First-principles data

intermetallic Y₃AuZn₂ [#164] was studied in mBEEF, where its D(E) averaged from about 0.2 eV below to about 0.2 eV above EF equals 0.648 states/eV per atom.
Within GGA-PBEsol, the (112̄0) surface plane of sodium gallium silicide (NaGaSi) [#194] (d_slab = 6.1 Å) (remark: doubtful) is found to have a work function of 4.16 eV.
Within rMS-RPBEl, the v_Pd⁰ defect (next to 7 Ga, 1 Hf and 6 Pd) in intermetallic HfPd₃Ga₂ [#164] (36-atom supercell, elemental reference states) (remark: doubtful: it includes the strain energy of another functional's geometry) is found to have an energy of formation of 1.42 eV.
FeCoAs [P-62m] was studied in HSE06 hybrid DFT, where its D(E) averaged from about 0.4 eV below to about 0.4 eV above EF equals 0.239 states/eV per atom, its spin polarization P close to the Fermi level equals -5.61 % and its largest local spin magnetic moment μ_spin equals 3.095 μB.
Within rev-vdW-DF2, the N_S defect (site 2 of 2) in TaW₃S₂Se₆ [#156] (1 out of 6) is found to have an energy of substitution of 1.78 eV.
Within HSE06 hybrid DFT, ordered Ta₀.₅Nb₀.₅P₂ [#2] is found to have a calculated energy band gap of 0.00 eV.
The Si_O defect (next to 1 Ir) in barium iridium oxide (Ba₂IrO₄) [#139] (1 out of 20) was studied in SevenNet-l3i5 (machine-learned potential), where its energy of substitution equals 6.54 eV.
strontium tin lead hydride (Sr₂SnPbH₁₂) [#148] was studied in r2SCAN-L, where its average volume per atom equals 11.5 Å³ per atom.
A (111)-oriented film of intermetallic YbIn₃ (~8 Å thick, outermost In replaced by Pb) was studied in DFT-LDA (remark: doubtful), where its work function equals 4.06 eV.
A (110)-oriented film of intermetallic ScPt₂In (~7 Å thick, outermost In replaced by Al) was studied in HSE06 hybrid DFT, where its calculated energy band gap equals 0.00 eV.
a (110)-oriented zinc-blende AlAs surface [#216] (d_slab = 12.1 Å) was studied in HSE06@PBE, where its calculated smallest valence-to-conduction band gap at the same k-point equals 2.282 eV. As measured, bulk AlAs (zincblende, F-43m) has a smallest direct gap of 3.02 eV (300 K, earlier measurement quoted from literature).
Within HSE06 hybrid DFT, the Zn_Ni⁰ defect (site 1 of 2) in intermetallic Ni₆ZnSn [#187] (24-atom supercell, elemental reference states) (remark: doubtful: it includes the strain energy of another functional's geometry) is found to have an energy of formation of -0.16 eV.
The v_Ca⁰ defect (site 1 of 3) in ordered Sr₀.₂₅Ca₀.₇₅Mg [#123] (supercell of 32 atoms) was studied in r2SCAN meta-GGA, where its mean outward displacement of first-shell atoms from the defect site equals -0.228 Å and its largest displacement of a host atom equals 0.229 Å.
Within r2SCAN+D3(BJ), the (010) surface plane of gallium tantalum oxide (GaTaO₄) [#60] (d_slab = 11.6 Å) is found to have a calculated energy band gap of 3.75 eV. Measurements on bulk GaTaO4 (P2/c) find a band gap of 4.61 eV (powder, diffuse reflectance).
The (10-10) surface of WCo [P63/mmc] (4.1 Å film) was studied in r2SCAN meta-GGA, where its D(E) averaged from about 0.2 eV below to about 0.2 eV above EF equals 1.339 states/eV per atom.
Within HSE06 hybrid DFT, the Se_Te⁰ defect in Sn₃TeSe₃ [#11] (28-atom supercell, elemental reference states) (remark: doubtful: it includes the strain energy of another functional's geometry) is found to have an energy of formation of -0.33 eV.